Compound	Space group	Theory	Volume per atom [Å³ per atom]	lab value
Nb	Pm-3n	GFN1-xTB (tight binding)	20	Nb (Im-3m): volume = 18.56 Å³/atom (diffraction)
Ta₂GaC	R-3m	TM	14	-
ZrMo2SiC4	P3m1	LAK	13	-
Pt₄Cu	I4/m	HISS	14	-